DFT results

Crystal  Symmetry  System  measured  Theory  Calculated band gap [eV]
Pb2ThSi2O8  R-3m  -  -  HSE06  5.17
orthorhombic Na2RuONCl5  Pmn2_1  -  -  r2SCANh  3.18
trigonal TiReMn  P-3m1  -  -  r2SCAN  0.00
orthorhombic BaHgSnS4  Ama2  -  band gap = 2.77 eV (powder)  DD-RSH-CAM with spin-orbit coupling  3.51
ThMgGe  I4/mmm  -  -  r2SCAN  0.00
trigonal CaGe2As2S2  P-3m1  -  -  HSE06  1.32
rhombohedral Cu3VTe3Se  R3m  -  -  HSE06  1.10
ScOCl  Pmmn  -  -  GW (G0W0 from r2SCAN)  7.37
trigonal GaAlN2  P3m1  -  -  HSE06  4.29
rhombohedral Li2BiSeBr3  R3m  -  -  HSE06  2.08
CaBe2Si2  C2/m  no spin  -  r2SCAN+rVV10  0.00
monoclinic CsRbCu2Se2  P2_1/m  -  -  HSE06  2.58
tetragonal Na2C2O4  I4_1/amd  -  -  HSE06  6.18
tetragonal Ag2CdGeSe4  I-4  -  -  r2SCAN+rVV10  0.56
orthorhombic Ac2CuSe  Cmcm  -  -  r2SCAN  0.00
rhombohedral Na2MgPt3  R-3m  -  -  r2SCAN  0.00